Within r2SCAN, the TaFeMn2O6 (0001) surface (R3, no. 146) is found to have a surface formation energy of 0.9 J/m2. GaSr3N3 (P6_3/m, no. 176) was studied in HSE06, where its computed minimum direct band gap equals 1.53 eV. the sulvanite NbCu3Te4 (100) surface was studied in r2SCAN, where its ionization potential equals 4.5 eV. Within Boltzmann equation in the hybrid HSE06, tapiolite ferrous tantalate (remark: without scattering by spins) is found to have a max-to-min anisotropy ratio of the phonon thermal conductivity at 300 K from HSE06 BTE calculations of 1.21, a lattice contribution to the thermal conductivity at 300 K, minimized over direction (Boltzmann equation, HSE06 hybrid functional) of 5.13 W m⁻¹ K⁻¹ and a directionally averaged HSE06 κL at 300 K of 5.84 W m⁻¹ K⁻¹. Pd5Fe4 (I4/mmm, no. 139) was studied in r2SCAN+DMFT at 600 K with a fixed double counting, where its relative change in ρ at one-tenth of the assumed scattering rate equals 4 %, its DMFT power factor in the paramagnetic state at 600 K equals 0.9 μW/(cm K²) and its electronic thermal conductivity κe in the paramagnetic state at 600 K from DMFT equals 13.7 W m⁻¹ K⁻¹. Sc5Ge4 (Pnma) was studied in PBEsol, where its theoretical density equals 4.98 g/cm3, its decomposition energy ΔEd (compound minus competing phases) equals -5 meV per atom and its density of states at the Fermi level equals 0.62 per eV per atom. AlKSb4 (Pnma, no. 62) was studied in Boltzmann equation in r2SCAN, where its wave-like tunneling fraction of the lattice thermal conductivity at 300 K from the Boltzmann transport equation with r2SCAN equals 5.52 %, its lattice thermal conductivity anisotropy ratio κ_max/κ_min at 300 K (BTE, r2SCAN) equals 4.43, its smallest eigenvalue of the κL tensor at 300 K (r2SCAN-BTE) equals 0.66 W m⁻¹ K⁻¹, its mean relative spectral width of the phonon modes at 300 K from Boltzmann transport theory at the r²SCAN level equals 1.56 % and its isotropic average of the lattice thermal conductivity tensor at 300 K (Boltzmann transport, r2SCAN meta-GGA) equals 1.42 W m⁻¹ K⁻¹. the Bi3Ca7O2 (001) surface (I4/mmm, no. 139) was studied in r2SCAN+rVV10, where its surface formation energy equals 0.6 J/m2. Ti4Cr2Ba2O13 (C2/m, no. 12) was studied in Meep, on r2SCAN with the gap of HSE06, where its extinction ratio of the wire-grid polariser at a wavelength of 365 nm equals 0.1 dB and its wire-grid polarizer transmittance at 365 nm equals 96 %. Zn3MgO4 (Cm, no. 8) was studied in r2SCANh, where its computed minimum direct band gap equals 2.74 eV, its theoretical density equals 5.03 g/cm3 and its decomposition energy ΔEd (compound minus competing phases) equals 26 meV per atom. Experiment gives Mg0.25Zn0.75O (alloy, wurtzite, P63mc) a band gap of 3.8 eV (film, 300 K, optical absorption). Be2CaSe3 (Cc, no. 9) was studied in r2SCAN, harmonic, where its lowest zone-center optical phonon frequency from r2SCAN (imaginary modes shown as negative) equals 52 cm⁻¹, its highest q = 0 phonon frequency from the analytic part of the r2SCAN dynamical matrix equals 545 cm⁻¹, its DFT (r2SCAN) frequency of the lowest-lying period-doubling lattice mode (imaginary taken as negative) equals -7 cm⁻¹ and its maximum phonon energy ħω_max (r²SCAN) equals 564 cm⁻¹. Within G0W0 from r2SCAN, Bi3SbO7 (P-1, no. 2) is found to have a computed direct–fundamental quasiparticle gap difference (G₀W₀, electron–hole interaction neglected) of 0.10 eV. Within HSE06, Cd2GeO4 (R-3) is found to have a computed energy gap of 3.1 eV. Experimentally, Cd2GeO4 (amorphous) has an optical gap of 3.4 eV. YMg2Au3 (P-3m1) was studied in r2SCAN, where its G-modulus equals 29 GPa and its elastic modulus equals 77 GPa. the ZnSc6Te2 (11-21) surface (P-62m, no. 189) was studied in LDA, where its surface formation energy equals 1.3 J/m2. In3AsSe2S (Cm, no. 8) was studied in TASK, where its computed Eg^dir − Eg (TASK) equals 0.02 eV. Within r2SCAN, tricalcium orthophosphate (R-3m, no. 166) is found to have a formation energy from the elements of -3.1 eV per atom. In experiments on Ca3(PO4)2 (phase not stated), the formation enthalpy is -4120.8 kJ/mol (single crystal, 298 K). GaY2S (Cmcm, no. 63) (temperature: 300, mass of: Ga, mass: 27.0) was studied in Boltzmann equation in r2SCAN, with Ga's mass set to 27 (remark: without scattering by electrons; metallic, and in good metals electrons carry most of the heat; the lattice part leaves out scattering by electrons, so may be too high), where its b-direction κph at 300 K from the Peierls–Boltzmann equation at the r²SCAN level, with one element assigned a different atomic mass equals 8.98 W m⁻¹ K⁻¹ and its r²SCAN Boltzmann transport lattice thermal conductivity κ_lat along c at 300 K with an artificial mass for one element equals 13.58 W m⁻¹ K⁻¹. the CdAg6 (14-50) surface (R-3, no. 148) was studied in r2SCAN, where its electron work function equals 4.3 eV. Within G0W0 from r2SCAN, Al2Te4O11 (P1, no. 1) (start: r²SCAN) is found to have a smallest direct energy gap from single-shot GW with r²SCAN orbitals and eigenvalues of 6.35 eV and a difference between the direct and fundamental band gaps (G0W0 from r2SCAN) of 0.07 eV. AgO (P21/c) was studied in r2SCANh, where its formation energy from the elements equals -0.1 eV per atom. Measurements on it find a formation enthalpy of -12.1 kJ/mol (298 K). La2Pd2O7 (Fd-3m) was studied in r2SCAN+rVV10, where its net magnetic moment μ equals 0.0 μB/atom. Within Boltzmann equation in r2SCAN+rVV10, with Hg's mass set to 114.8, In4HgAs4Se (R3m, no. 160) (temperature: 300, grain: 20, mass of: Hg, mass: 114.8) is found to have a mean relative phonon linewidth at 300 K (BTE, r2SCAN, one element's mass changed) of 2.87 %, a coherence fraction κC/(κP + κC) at 300 K from r2SCAN BTE calculations with one element's mass modified of 4.02 %, a r2SCAN BTE 4ph share of heat-carrying phonon scattering at T = 300 K with mass substitution on one element of 34.1 % and a phonon mean free path at 50% cumulative lattice thermal conductivity at 300 K (BTE, r2SCAN, one element's mass changed) of 26.5 nm. CoGdCsO3 (Cmcm, no. 63) was studied in r2SCAN+U (remark: the magnetic order is undecided), where its maximum local magnetic moment equals 6.85 Bohr magnetons, its saturation magnetic polarisation Js equals 0.42 T and its energy advantage of parallel spin alignment over the best alternative arrangement equals -28 meV per magnetic atom. Ru2ZrSc (Fm-3m, no. 225) was studied in r2SCAN, where its second-highest principal plasma energy divided by the highest equals 1, its planar-surface αs equals 45 %, its light transmittance τv of a layer of thickness 10 nm under daylight illumination equals 25 %, its localized surface plasmon resonance quality factor −ε1/ε2 at 633 nm equals 0.00, its reflectance R at λ = 633 nm equals 51 % and its polarization-dependent reflectance difference (633 nm) equals 0 points. Within r2SCAN, the SnV3 (210) surface (Pm-3n, no. 223) is found to have a surface formation energy of 2.0 J/m2. AlEuLaO4 (I4mm, no. 107) was studied in r2SCAN, where its bulk elastic modulus equals 165 GPa. wurtzite-stannite MgCu2SiSe4 was studied in r2SCAN+rVV10, where its cell volume per atom equals 22 Å³ per atom. As measured, it has a volume of 21.98 Å³/atom (293 K, diffraction). Sc2Se2S (Fddd, no. 70) (temperature: 300) was studied in r2SCAN, where its κL along c at 300 K (r2SCAN-BTE) equals 4.04 W m⁻¹ K⁻¹. Ga2SiSe (I-42d) (temperature: 300) was studied in Boltzmann equation in the hybrid HSE06, where its average κL at 300 K (HSE06, BTE) equals 10.60 W m⁻¹ K⁻¹, its lattice contribution to the thermal conductivity at 300 K, minimized over direction (Boltzmann equation, HSE06 hybrid functional) equals 9.96 W m⁻¹ K⁻¹, its max-to-min anisotropy ratio of the phonon thermal conductivity at 300 K from HSE06 BTE calculations equals 1.10, its HSE06 mean relative line width of the phonon modes at 300 K from the Peierls-Boltzmann equation equals 0.88 % and its κC/(κP + κC) at 300 K (phonon BTE, HSE06) equals 1.31 %. Within an optimally tuned hybrid (PBE-based), RaGe6N8 (Imm2) is found to have a tuned short-range Fock exchange fraction α of 21.2 % and a Wannier function spread (tuning orbital) of 1.53 Å². the titanium monosulphide (20-21) surface (P6_3/mmc, no. 194) was studied in PBEsol, where its surface formation energy equals 1.5 J/m2.